Crystal & Symmetry & System & Theory & Remark & Result & measured \\
\hline
ZrMoN & P4/nmm, no. 129 & +1% uniaxial strain along [110], other dimensions held & SCAN & - & electronic density of states near the Fermi level (within about 0.2 eV) 0.395 states/eV per atom & - \\
Be3HgTe4 & P-43m, no. 215 & +3% biaxial strain in the (110) plane & DFT (LDA) & doubtful & orientationally averaged electronic relative permittivity εr,∞ 9.285; n_avg (long-wavelength limit, mean over directions) 3.047 & - \\
TaTi2Ru & P4/mmm & on the lattice of ZrTi2Ru & DFT-HSE06 & - & electronic density of states near the Fermi level (within about 0.2 eV) 0.689 states/eV per atom; average Fermi velocity 4.014 10⁵ m/s & - \\
Fr2TlIn3Cl6 & Amm2, no. 38 & - & r2SCAN+SOC & doubtful: the cells may differ in a second way, such as a distortion that only some of them made, so their differences needn't come from the stated change & theoretical VBM–CBM gap 2.25 eV & - \\
Co2Si & Fm-3m, no. 225 & - & MACE-MPA-0 (machine-learned potential) & - & average volume per atom 12.3 Å³/atom & Co2Si (Pnma): volume 10.89 Å³/atom (diffraction) \\
YZr2NbO8 & I-4 & - & DFT-PBEsol & - & electron effective mass m* 2.01 m_0 & - \\
RbMg4P2As & P4/mmm, no. 123 & - & PBEsol+D3(BJ) & - & electron effective mass m* 0.33 m_0 & - \\
Hg6S5Se & C222 & - & LMBJ & - & hole conductivity effective mass (directional harmonic mean) 0.196 m_0 & - \\